First-principles data

[rVV10] monoclinic HfZrSe2Te2 in Cm (remark: without LO-TO splitting): top zone-centre optical mode = 214 cm^-1
[LDA+SOC] tetragonal Mg6LaZr in P4/mmm: density of states within about 0.2 eV of the Fermi energy = 0.609 states/eV per atom
[vdW-DF2] hexagonal Ni2GaSi in P6_3/mmc, in the Ni2GaAl lattice: density of states within about 0.2 eV of the Fermi energy = 0.360 states/eV per atom
[PET-OMat-S (machine-learned potential)] YInGa2N4 in I-4: volume per atom = 14.3 A^3/atom
[SCAN+rVV10] trigonal ZrHf2S2Se4 in P3m1: enthalpy of formation = -1.60 eV per atom
[HSE] half-Heusler MgCuSb in F-43m: enthalpy of formation = -0.37 eV per atom
[rVV10] Ge2Bi2S5 in R3m: G_VRH = 14.79 GPa, Young's modulus (Voigt–Reuss–Hill average) = 39.02 GPa, elastic stiffness coefficient c11 = 71.53 GPa, elastic stiffness coefficient c12 = 32.64 GPa, elastic stiffness coefficient c13 = 22.07 GPa, elastic stiffness coefficient c33 = 42.13 GPa
[PBEsol+U] trigonal BaSr2NiSi2O8 in P-3m1: calculated bandgap energy = 4.07 eV
[HSE] cubic Ti3Sn in Pm-3m, biaxial ε_∥ = +0.8%, (001) plane: density of states within about 0.2 eV of the Fermi energy = 0.774 states/eV per atom, average electron speed at the Fermi level = 2.554 10⁵ m/s, strain energy per atom = 0.509 meV/atom, average in-plane stress (tensile positive) = 0.695 GPa
[r²SCAN] Al4N3P in P-43m, at 12 GPa (remark: without LO-TO splitting): top zone-centre optical mode = 639 cm^-1
[GGA-PBEsol] half-Heusler ZrIrSb: enthalpy of formation = -0.98 eV per atom
[HSE] monoclinic CuNiO2 in C2/m, biaxial ε_∥ = -0.5%, (001) plane (remark: doubtful): calculated bandgap energy = 2.38 eV [experiment: CuNiO2 (phase not stated): band gap 2.4 eV (sol-gel film, grain size 115 nm)]
[r²SCAN] trigonal Be4Zn4S7Se in P3m1: m_e* = 0.41 m_0
[AM05] Ti3MoSi2 in Cmmm (remark: doubtful: it includes the strain energy of another functional's geometry): enthalpy of formation = -0.63 eV per atom
[DFT-LDA] rhombohedral LuRhH6 in R-3m (remark: without LO-TO splitting): top zone-centre optical mode = 2007 cm^-1
[MACE-MPA-0+D3(BJ) (machine-learned potential)] HfSnS4 in P3m1, +1.5% biaxial strain in the (0001) plane: volume per atom = 22.3 A^3/atom
[r2SCAN+rVV10] rhombohedral Ge2O3 in R-3: m_e* = 1.12 m_0
[WC] AlAs: volume per atom = 22.9 A^3/atom [experiment: volume 22.67 Å³/atom (diffraction)]
[r2SCAN+rVV10] ZrW2S5Se in Cm, +2.25% biaxial strain in the (001) plane (remark: doubtful): strain energy per atom = 7.311 meV/atom
[HISS] orthorhombic SrCaCuGa in Amm2, in the SrCaPdGa lattice: density of states within about 0.2 eV of the Fermi energy = 0.621 states/eV per atom, average electron speed at the Fermi level = 5.033 10⁵ m/s
[SevenNet-0 (machine-learned potential)] orthorhombic Ba4In2AlGaO10 in Imm2: Debye temperature from elastic constants = 371.4 K
[r²SCAN] zincblende CdO: volume per atom = 16.5 A^3/atom [experiment: CdO (Fm-3m): volume 12.95 Å³/atom (diffraction)]
[r2SCAN+D3(BJ)] SiP in C2/m, +3% uniaxial strain along [010], other dimensions held (remark: without LO-TO splitting): top zone-centre optical mode = 548 cm^-1 [experiment: unstrained SiP (Cmc21): highest zone-centre phonon 554 cm⁻¹ (polarised Raman)]
[GGA-PBEsol] cubic BaAl in Pm-3m (remark: without LO-TO splitting): top zone-centre optical mode = 170 cm^-1
[PET-OMat-S (machine-learned potential)] TaNbSi3C5 in P3m1, at 3 GPa: volume per atom = 11.9 A^3/atom
[r²SCAN] YZn3Al2 in P6/mmm: density of states within about 0.2 eV of the Fermi energy = 0.471 states/eV per atom, free-carrier plasma energy averaged over all directions = 5.303 eV, ab-plane unscreened plasma frequency = 5.133 eV, ω_p ∥ c = 5.627 eV, orientation-averaged ρλ product = 11.70 10⁻¹⁶ Ω m², ρ_0λ within the basal plane = 12.03 10⁻¹⁶ Ω m²
[GGA-PBEsol] Mo3Rh in Fm-3m (remark: without LO-TO splitting): top zone-centre optical mode = 180 cm^-1
[GGA-PBEsol] Cu2GeS2Te in Imm2, +2% uniaxial strain along [010]: strain energy per atom = 2.396 meV/atom, applied uniaxial stress (σ > 0 for tension) = 1.880 GPa
[PBEsol+DMFT] trigonal TaTiMoS6 in P3m1: largest long-lived d-shell local moment in the paramagnetic state = 0.041 Bohr magnetons, largest instantaneous d-shell magnetic moment = 1.744 Bohr magnetons, quasi-particle mass in units of the bare band mass = 1.010
[GGA-PBEsol] trigonal W5TiN6 in P3m1: volume per atom = 11.6 A^3/atom
[GGA-PBEsol] orthorhombic TiHfW2N4 in Pmm2: density of states within about 0.2 eV of the Fermi energy = 0.310 states/eV per atom, spin polarization around the Fermi energy = -10.91 %, G_VRH = 220.3 GPa, Young's modulus (Voigt–Reuss–Hill average) = 541.2 GPa, largest atomic spin magnetic moment = 0.127 Bohr magnetons, Poisson's ratio from the Hill-averaged bulk and shear moduli = 0.228
[HSE12] hexagonal BaLaZn4 in P6/mmm: density of states within about 0.4 eV of the Fermi energy = 0.623 states/eV per atom